Crystal, Space group, System, lab value, Method, Result
monoclinic AlAsSe, No. 11, -, -, r²SCAN+D3(BJ), unit-cell parameter a 6.360 Å; unit-cell edge length b 3.713 Å; c-axis lattice parameter 7.068 Å; D_calc 3.795 g/cm^3; mean distance to the closest neighbouring atom 2.424 Å; lattice angle β of the conventional cell 108.5 deg
monoclinic In6S7, No. 11, (001) in-plane biaxial strain of -0.75%, In6S7 (P21/m): a = 9.088 Å (on the paper's own axes), r2SCAN, unit-cell parameter a 9.100 Å; unit-cell edge length b 3.880 Å; c-axis lattice parameter 17.49 Å; D_calc 5.017 g/cm^3; mean distance to the closest neighbouring atom 2.607 Å; shortest In–X distance (X in the first shell) 2.538 Å
orthorhombic NiPt2Co2, No. 44, (001) in-plane biaxial strain of -0.75%, -, PBEsol, unit-cell parameter a 2.614 Å; unit-cell edge length b 3.534 Å; c-axis lattice parameter 13.42 Å; D_calc 15.19 g/cm^3; mean distance to the closest neighbouring atom 2.459 Å; shortest Ni–X distance (X in the first shell) 2.367 Å
tetragonal NbTaO5, No. 129, -, -, PBEsol, unit-cell parameter a 7.058 Å; c-axis lattice parameter 3.954 Å; D_calc 5.966 g/cm^3; mean distance to the closest neighbouring atom 1.844 Å
monoclinic Sn2Hg2Ag4SOTe6, No. 8, -, -, r2SCAN, unit-cell parameter a 12.33 Å; unit-cell edge length b 8.904 Å; c-axis lattice parameter 8.906 Å; D_calc 6.398 g/cm^3; mean distance to the closest neighbouring atom 2.536 Å; lattice angle β of the conventional cell 91.08 deg
Y3C, R-3m, at 1 GPa, -, r2SCAN, unit-cell parameter a 3.581 Å; c-axis lattice parameter 27.36 Å; D_calc 4.569 g/cm^3; mean distance to the closest neighbouring atom 2.748 Å; shortest Y–X distance (X in the first shell) 2.470 Å; longest center-to-vertex distance in the Y coordination polyhedron 3.818 Å
tetragonal BeCN2, No. 122, -, -, HSE06, unit-cell parameter a 7.758 Å; c-axis lattice parameter 5.030 Å; D_calc 2.152 g/cm^3; mean distance to the closest neighbouring atom 1.344 Å; shortest C–X distance (X in the first shell) 1.218 Å; longest center-to-vertex distance in the C coordination polyhedron 1.218 Å
RbLiH2Br2Cl2, C2, -2.4% uniaxial strain along [010], -, HSE06, unit-cell parameter a 10.59 Å; unit-cell edge length b 8.093 Å; c-axis lattice parameter 5.952 Å; D_calc 2.533 g/cm^3; mean distance to the closest neighbouring atom 1.933 Å; shortest Li–X distance (X in the first shell) 2.483 Å
orthorhombic Ag3Co3W2, No. 38, -, -, r2SCAN, unit-cell parameter a 4.316 Å; unit-cell edge length b 5.346 Å; c-axis lattice parameter 10.02 Å; D_calc 12.47 g/cm^3; mean distance to the closest neighbouring atom 2.467 Å; shortest Ag–X distance (X in the first shell) 2.615 Å
tetragonal Al5Ni2Nb, No. 139, -, -, r2SCAN, unit-cell parameter a 3.946 Å; c-axis lattice parameter 14.18 Å; D_calc 5.194 g/cm^3; mean distance to the closest neighbouring atom 2.492 Å
B2 WMo, -, -, -, PBEsol, unit-cell parameter a 3.141 Å; D_calc 14.99 g/cm^3; mean distance to the closest neighbouring atom 2.720 Å
rhombohedral AlIn6As6P, No. 160, (0001) in-plane biaxial strain of -3%, -, HSE06, unit-cell parameter a 4.122 Å; c-axis lattice parameter 74.15 Å; D_calc 5.462 g/cm^3; mean distance to the closest neighbouring atom 2.538 Å; shortest As–X distance (X in the first shell) 2.499 Å; longest center-to-vertex distance in the As coordination polyhedron 2.639 Å